DFT results

ZrY₂N₃ (P-3m1, #164), at 4 GPa
functional: HSE06 hybrid DFT
remark: without LO-TO splitting
highest optical phonon frequency at Γ: 534 cm^-1

Ga₂ScYN₄ (P4/mmm, #123)
functional: HSE06 hybrid DFT
remark: without LO-TO splitting
highest optical phonon frequency at Γ: 647 cm^-1

PdNi₃C (Pm-3m, #221)
functional: GGA-PBEsol
remark: without LO-TO splitting
highest optical phonon frequency at Γ: 498 cm^-1

GeNbSi2C3Sn (Cm)
functional: PET-MAD-S 1.6 (machine-learned potential)
remark: without LO-TO splitting
highest optical phonon frequency at Γ: 769 cm^-1

MoZn3 (Pmm2)
functional: PET-OMAD-S (machine-learned potential)
remark: without LO-TO splitting
highest optical phonon frequency at Γ: 264 cm^-1

ordered In₀.₂Ga₀.₈P (R3m, #160), uniaxially strained by -2% along [0001]
functional: GGA-PBEsol
remark: without LO-TO splitting
highest optical phonon frequency at Γ: 391 cm^-1

Mg2Y2AgAu3 (I4mm)
functional: HSE06 hybrid DFT
remark: without LO-TO splitting
highest optical phonon frequency at Γ: 224 cm^-1

Ra₂NaO₆Br (Fm-3m, #225), ε_biax = -0.5% in the (001) plane
functional: PET-MAD-S 1.6+D3(BJ) (machine-learned potential)
remark: without LO-TO splitting
highest optical phonon frequency at Γ: 681 cm^-1

Ti₂LaKO₆ (C2/m, #12), uniaxially strained by -2% along [010]
functional: r2SCAN meta-GGA
remark: without LO-TO splitting
highest optical phonon frequency at Γ: 830 cm^-1

InNaLi₂Cl₆ (R3, #146), ε_biax = -1.6% in the (10-10) plane
functional: r2SCAN meta-GGA
remark: without LO-TO splitting
highest optical phonon frequency at Γ: 291 cm^-1

scheelite-type ZrGeO₄, ε_biax = +1.6% in the (100) plane
functional: DFT-LDA
remark: without LO-TO splitting
highest optical phonon frequency at Γ: 764 cm^-1
experiment: unstrained ZrGeO4 (I41/a): highest zone-centre phonon 802 cm⁻¹ (powder, Raman spectroscopy)

Ti2Nb2SeS (Imma), +2.25% shear strain between [010] and [001]
functional: r2SCAN+D3(BJ)
remark: without LO-TO splitting
highest optical phonon frequency at Γ: 334 cm^-1